Calculated properties

When NbPt2Ni (space group I4/mmm) (on the lattice of HfPt2Ni) is calculated with DFT-PBEsol, the mean distance to the nearest neighbour is 2.756 Å and the mean distance from the Nb site to its 12 nearest neighbours is 2.762 Å.
We ran DFT-PBEsol on GaRu2La (space group #63) and found that its density is 8.788 g/cm³, its mean distance to the nearest neighbour is 2.591 Å, its lattice constant a is 4.327 Å, its lattice constant b is 16.65 Å, its lattice constant c is 4.309 Å and its mean distance from the Ga site to its 5 nearest neighbours is 2.488 Å.
When ordered Hf0.625Zr0.375N (space group #10) (-2.25% biaxial strain in the (001) plane) is calculated with MACE-MPA-0 (machine-learned potential), the volume is 12 Å³/atom.
When ordered Zr0.5Ti0.5N (space group #5) is calculated with DFT-r2SCAN, the lattice constant a is 10.85 Å, the lattice constant b is 6.278 Å, the lattice constant c is 5.410 Å, the density is 6.386 g/cm³, the mean distance to the nearest neighbour is 2.158 Å and the β of the conventional cell is 109.4 °.
We ran HSE06+D3 on molybdenum(VI) fluoride (space group #162) and found that its density is 3.269 g/cm³, its mean distance to the nearest neighbour is 1.822 Å, its shortest distance from Mo to its first shell of neighbours is 1.822 Å and its longest distance from Mo to its first shell of neighbours is 1.822 Å. As measured, MoF6 (orthorhombic, Pnma) has a density of 3.519 g/cm³ (77.16 K).
When PtRhV4 (space group #216) (+3.6% biaxial strain in the (001) plane) is calculated with DFT-r2SCAN, the volume is 14 Å³/atom.
We ran PET-OMat-S (machine-learned potential) on Pt5W (space group #123) and found that its volume is 16 Å³/atom.
We ran DFT-r2SCAN on TiLa2CaO6 (space group #148) (on the lattice of CaLa2ZrO6) and found that its calculated band gap is 3.5 eV.
We ran DFT (LDA) on XeC2O4F2 (space group #12) and found that its calculated smallest direct gap is 3.050 eV.
We ran r2SCAN+D4 on N (space group C2221) (at 0.5 GPa) and found that its onset of strong absorption (10 per μm) is 8.846 eV, its reflectance at 589 nm is 2.930 %, its refractive index at 589 nm is 1.413, its extinction coefficient at 589 nm is 0.000, its refractive index at 193 nm is 1.548 and its extinction coefficient at 193 nm is 0.000. Experimentally, N2 (solid) at ambient pressure has a refractive index of 1.22 (at 488 nm, 60 K).
When TaRuFeTl (space group F-43m) is calculated with MACE-MPA-0 (machine-learned potential), the formation energy is 0.2 eV/atom.
We ran DFT-r2SCAN on Ti2ZrBa3O9 (space group #25) (at 3 GPa) and found that its volume is 13 Å³/atom.
When ε-dititanium nitride (space group #136) (-1.5% uniaxial strain along [001]) is calculated with WC, the calculated band gap is 0.0 eV.
When C3H20N4O10 (space group #42) (at 2 GPa) is calculated with r2SCAN+D3(BJ), the volume is 7 Å³/atom. Measurements on C3H20N4O10 (Fmm2) at ambient pressure find a volume of 8.10 Å³/atom (diffraction).
We ran r2SCAN+D3(BJ)-ATM on C10H8I2N2Pt (space group #15) (at 1.5 GPa) (remark: doubtful) and found that its hole mass (harmonic mean over directions) is 2.351 m_e.
When C7H7NO3S (space group P-1) (at 4 GPa) is calculated with HSE06+D3(BJ), the calculated smallest direct gap is 2.813 eV.
When samarium disulfide (space group #14) is calculated with PET-OMat-S (machine-learned potential) (remark: doubtful: it includes the strain energy of another functional's geometry), the formation energy is -1.7 eV/atom.
We ran SevenNet-0 (machine-learned potential) on Y2Pd12BiAs (space group I4/mmm) and found that its elastic constant C11 is 134.6 GPa, its elastic constant C12 is 143.5 GPa, its elastic constant C13 is 101.8 GPa, its elastic constant C33 is 152.3 GPa and its elastic constant C44 is 32.87 GPa.
When HgAgSI (space group #51) (+2.4% biaxial strain in the (001) plane, other dimensions held) is calculated with DFT-r2SCAN, the energy relative to the unstrained cell is 6.214 meV/atom and the mean in-plane stress, positive in tension is 1.351 GPa.
We ran OFR2 on Au3Lu2Y (space group #123) (on the lattice of YSc2Au3) and found that its calculated band gap is 0.0 eV.
When wurtzite-derived Mg2PN3 (-2.4% uniaxial strain along [010]) is calculated with RS-DDH, the calculated smallest direct gap is 6.518 eV.
We ran MACE-MPA-0 (machine-learned potential) on CdCu2SiSe3Te (space group #8) and found that its lowest optical phonon at the zone centre (negative if imaginary) is 45.10 cm⁻¹.
We ran r2SCAN+rVV10 on Cu2AgCo3 (space group #156) and found that its density of states within about 0.2 eV of the Fermi level is 0.541 states/eV per atom, its spin polarisation near the Fermi level is -50.40 % and its largest spin moment on one atom is 1.964 μB.
When GaVAg2O4 (space group #12) is calculated with DFT-r2SCAN, the largest spin moment on one atom is 1.744 μB.